Computed values

Within LDA, B2 PtMn is found to have a calculated density of 15.15 g/cm^3, a nearest-neighbor distance averaged over all atoms of 2.611 angstrom, a lattice parameter a of 3.015 angstrom and a mean distance between the platinum site and the 8 closest atoms of 2.611 angstrom. Within PBEsol, ZrS2 [P42/nmc] is found to have an atomic volume of 20.0 Å3/atom. Sn2GeC [P3m1] was studied in PET-OMAD-S (machine-learned potential), where its E_f equals 0.63 eV per atom. GeSi2 [P-3m1] (-2.4% uniaxial strain along [1-100]) was studied in PBEsol, where its total energy per atom referenced to zero strain equals 5.815 meV atom⁻¹ and its uniaxial normal stress (compression negative) equals -3.654 GPa. Within PBEsol, Al2Ga2InSb5 [Imm2] (at 2 GPa) is found to have an atomic volume of 29.0 Å3/atom. MoSSe [P-3m1] (-4.5% biaxial strain in the (0001) plane, other dimensions held) was studied in GFN1-xTB (tight binding) (remark: doubtful: it relaxed to a cell whose proportions differ from the given one's by over 8%; without LO-TO splitting), where its highest phonon wavenumber at q = 0 (without LO–TO splitting) equals 388 cm⁻¹. In experiments on MoSSe (Janus 2H-type monolayer, P3m1), the highest zone-centre phonon is 441 cm⁻¹ (monolayer, 298 K, Raman). Mn3Pt [Pm-3m] was studied in SCAN (remark: not the ground state), where its magnetization M equals 2.42 Bohr magnetons per atom. Within PBEsol, AlGaN2 [P3m1] (at 5 GPa) is found to have an atomic volume of 10.7 Å3/atom. Ti2W2CoCu3 [I4mm] was studied in PBE, where its E_f equals 0.07 eV per atom. Within LDA, anti-K2NiF4-type Ca4P2O (+2.25% biaxial strain in the (110) plane) is found to have an effective mass of electrons of 0.27 mₑ. Within r2SCAN, Co2PdMn [P4mm] is found to have an electronic density of states near the Fermi level (within about 0.2 eV) of 0.788 states/eV per atom, a spin polarization near the Fermi level of -52.79 % and a highest spin moment of any atom of 3.688 Bohr magnetons. Y3Sc2InN6 [P3m1] (+1% biaxial strain in the (0001) plane) was studied in PET-MAD-S 1.6 (machine-learned potential), where its atomic volume equals 13.4 Å3/atom. Within PBEsol, SrH2 [Pnma] (on the lattice of CaH2) is found to have a calculated electronic band gap of 2.62 eV. Within PBE, In2GaAl5N8 [P3m1] (+0.8% biaxial strain in the (0001) plane) is found to have a strain perpendicular to the (0001) plane of -0.433 %. Mg3Sb2As2P2 [Cmm2] (+0.5% uniaxial strain along [010]) was studied in vdW-DF-cx, where its electronic density of states near the Fermi level (within about 0.2 eV) equals 0.232 states/eV per atom. Zn6S3SeTe2 [P3m1] was studied in PBE, where its E_f equals -0.62 eV per atom. A 2D slab of ReMoSe4 (on the lattice of MoReS4) was studied in PBEsol, where its electronic density of states near the Fermi level (within about 0.2 eV) equals 0.367 states/eV per atom. TiSiO4 [Cmmm] (on the lattice of GeSiO4) was studied in revPBE, where its calculated electronic band gap equals 1.23 eV. CrW3NbN5 [P3m1] was studied in MACE-MPA-0 (machine-learned potential), where its atomic volume equals 9.8 Å3/atom. Within HSE06@PBE, GeSi3O8 [Pmmm] (+2.4% biaxial strain in the (001) plane) is found to have a calculated minimum direct band gap of 5.313 eV. ZnPdMg2 [P4/mmm] (-2% uniaxial strain along [110]) was studied in PBEsol, where its minimum optical phonon frequency ω_min at the Γ point (imaginary modes negative) equals 104.2 cm⁻¹. Within PET-OMat-S (machine-learned potential), ZrHfN2 [P-6m2] is found to have a minimum optical phonon frequency ω_min at the Γ point (imaginary modes negative) of 144.5 cm⁻¹. In3PAsSb [Imm2] was studied in MACE-MPA-0 (machine-learned potential), where its minimum optical phonon frequency ω_min at the Γ point (imaginary modes negative) equals 47.88 cm⁻¹. Within r2SCAN, a 2D slab of Bi2PbSe4 (+3% uniaxial strain in its plane, at right angles to a shortest lattice vector, other dimensions held) is found to have an EA of 5.19 eV.